Calculated properties

Calculations on orthorhombic Al5Pd2Ba (Immm, #71) with PET-MAD-S 1.6 (machine-learned potential) yield a volume of 19.8 Å³/atom.
With MACE-MPA-0 (machine-learned potential), we obtain for tetragonal ordered Hf0.8Zr0.2Fe (P4/mmm, #123) a volume of 15.5 Å³/atom.
With DFT (r2SCAN), we obtain for Nb2CrRu (P4/mmm) a volume of 15.2 Å³/atom.
Calculations on Au4Ag2Li3 (C2/m) with DFT (PBEsol) yield a volume of 15.8 Å³/atom.
With r2SCAN+D3(BJ), we obtain for orthorhombic Mo3Ti2Si3 (Ibam, #72) a volume of 14.3 Å³/atom.
With EAM (force field), we obtain for orthorhombic Pd5CoFe6 (Immm, #71) a volume of 13.1 Å³/atom.
With rVV10, we obtain for SiTe (C2) a volume of 31.2 Å³/atom.
Calculations on BiSb3S6 (P21/m) with MACE-MPA-0 (machine-learned potential) yield a volume of 26.4 Å³/atom.
Calculations on rhombohedral zinc telluride (ZnTe) (R-3m, #166) with HSE06+D3 yield a volume of 28.3 Å³/atom. Experiment gives ZnTe (F-43m) a volume of 28.22 Å³/atom (diffraction).
With PET-OMat-S (machine-learned potential), we obtain for rhombohedral Al5Ag2Ni (R3m, #160) a volume of 15.8 Å³/atom.
With DFT (r2SCAN), we obtain for monoclinic Zn6TeSe5 (C2, #5) a volume of 21.5 Å³/atom.
With DFT (r2SCAN), we obtain for Ti3IrRh2 (P4/mmm) a volume of 14.8 Å³/atom.
Calculations on monoclinic ordered Bi3Te3.5S0.5 (Cm, #8) with rev-vdW-DF2 yield a volume of 33.6 Å³/atom.
With DFT (PBEsol), we obtain for monoclinic Ga4Se3S2 (C2/m, #12) a volume of 19.8 Å³/atom.
With DFT (PBEsol), we obtain for triclinic ordered PdSi2.5Ge0.5P2 (P1, #1) a volume of 17.1 Å³/atom.
With SOGGA, we obtain for MgCdZn4P4 (C2/m) a volume of 17.2 Å³/atom.
With DFT (PBEsol), we obtain for Hf5ScRu4Ni2 (I4/mmm) a volume of 16.1 Å³/atom.
With r2SCAN+D3(BJ)-ATM, we obtain for orthorhombic ordered Rb0.6Li0.4I (Immm, #71) a volume of 37.8 Å³/atom.
With OFR2, we obtain for cubic TiScSr2O6 (Fm-3m, #225) a volume of 12.7 Å³/atom.
With hybrid DFT (HSE06), we obtain for AgAlSeS (I212121) a volume of 23.0 Å³/atom.
Calculations on monoclinic AlZr2N (C2/m, #12) with DFT (PBEsol) yield a volume of 16.1 Å³/atom.
With DFT (r2SCAN), we obtain for orthorhombic AuCaSrN (Cmcm, #63) a volume of 21.7 Å³/atom.
With r2SCAN+D3(BJ), we obtain for rhombohedral TaZrHfSe6 (R3, #146) a volume of 24.0 Å³/atom.
With rVV10, we obtain for monoclinic PtSe2Br2 (C2/m, #12) a volume of 25.6 Å³/atom.
Calculations on tetragonal silicon carbide (SiC) (P42/mnm, #136) with PET-OMat-S (machine-learned potential) yield a volume of 10.9 Å³/atom. Measurements on SiC (R3m) find a volume of 10.36 Å³/atom (diffraction).
Calculations on orthorhombic ordered SnCdSTe0.75Se0.25 (Fmm2, #42) with DFT (r2SCAN) yield a volume of 26.0 Å³/atom.
With DFT (r2SCAN), we obtain for monoclinic MgAs2P2 (P21/c, #14) a volume of 21.6 Å³/atom.
With MACE-MPA-0 (machine-learned potential), we obtain for tetragonal TaTi4N4 (I4/m, #87) a volume of 10.8 Å³/atom.
With rev-vdW-DF2, we obtain for monoclinic Te2O2SeS (Pm, #6) (remark: doubtful: it relaxed to a cell whose proportions differ from the given one's by over 8%) a volume of 19.1 Å³/atom.
With DFT (r2SCAN), we obtain for monoclinic V3Lu2O8 (C2/m, #12) a volume of 11.6 Å³/atom.
Calculations on Fe2PdCo6 (C2/m) with DFT (PBEsol) yield a volume of 11.1 Å³/atom.
Calculations on orthorhombic Sn3Pt2IrRu3Ti3 (Imm2, #44) with MACE-MPA-0 (machine-learned potential) yield a volume of 15.9 Å³/atom.